Calculated properties

Q: What does rev-vdW-DF2 give for rubidium manganese phosphide (RbMnP) (P4/nmm) (remark: doubtful: this method may have relaxed the cell to another structure than the given one)?
A: The density of states within about 0.2 eV of the Fermi energy is 0.528 states/eV per atom and the highest spin moment of any atom is 2.699 Bohr magnetons.
Experimentally, it has an ordered moment of 3.87 μB (powder, for Mn, 12.5 K, neutron diffraction).

Q: What does r2SCAN give for iron gold antimonide (FeAuSb$_{4}$) (P2/m) (biaxially strained by -1.5% in the (001) plane)?
A: The density of states within about 0.2 eV of the Fermi energy is 0.398 states/eV per atom, the strain energy is 6.425 meV per atom and the half-trace of the in-plane stress tensor (compression negative) is -3.099 GPa.

Task: estimate the rMS-RPBEl result for Pd$_{2}$Ga$_{3}$ intermetallic (P6$_{3}$/mmc) (using the Pd$_{2}$Sn$_{3}$ cell parameters) (remark: doubtful).
Answer: density of states within about 0.2 eV of the Fermi energy 0.484 states/eV per atom

Task: estimate the rev-vdW-DF2 result for hafnium niobium platinum sulfide (HfNbPtS$_{6}$) (P3m1) (biaxially strained by -3% in the (0001) plane).
Answer: density of states within about 0.2 eV of the Fermi energy 0.271 states/eV per atom, strain energy 22.29 meV per atom and half-trace of the in-plane stress tensor (compression negative) -6.054 GPa